DFT results

Q: What does DFT-r2SCAN give for In$_{2}$Ag$_{15}$Ca$_{2}$ (R-3m)?
A: The quadrupole coupling size (In) is 128 MHz and the highest NQR line (In) is 21.4 MHz.

Q: What does r2SCAN+rVV10 give for HgAsP (Cm)?
A: The permittivity at 633 nm (ε1) is 13 and the permittivity at 633 nm (ε2) is 10.

Task: estimate the DFT-r2SCAN result for Y2FeZnC (P4/mmm).
Answer: absorption of a small sphere in water (400 to 700 nm) 15 μm²/μm³ and absorption of a small sphere in water (700 to 1350 nm) 8.0 μm²/μm³

Task: estimate the r2SCAN+rVV10 result for ZrMnS$_{4}$ (P2/m).
Answer: mean Bader basin volume (Mn) 9.3 Å³, mean Bader basin volume (Zr) 12.1 Å³ and mean Bader basin volume (S) 25.3 Å³

Task: estimate the r2SCAN+U result for VCa$_{2}$F$_{8}$ (C2/m).
Answer: electron density of states mass 11 m_e, effective density of conduction states at 300 K 9.2e+20 per cm³, distance to the next conduction band of its spin 0.00 eV, distance to the conduction bottom of the other spin 0.74 eV, hole density of states mass 26 m_e and effective density of valence states at 300 K 3.3e+21 per cm³

Task: estimate the r2SCAN+rVV10 result for C12H12BN8Tl (P-1).
Answer: gap slope with pressure -208 meV/GPa, calculated gap slope with log volume 2.79 eV, calculated least direct gap slope with log volume 2.46 eV and hydrostatic bulk modulus 13.4 GPa

Task: estimate the DFT-r2SCAN result for B-type dysprosium disilicate.
Answer: volume 11.9 Å³/atom
In the lab, it shows a volume of 12.03 Å³/atom (293 K, diffraction).

Q: What does DFT-r2SCAN give for ZnPt$_{9}$Pd$_{2}$ (P4/mmm)?
A: The states at the Fermi level per eV per atom of its element (Pd 4d) is 1.56, the states at the Fermi level per eV per atom of its element (Pt 5d) is 1.29 and the states at the Fermi level per eV per atom of its element (Zn 3d) is 0.011.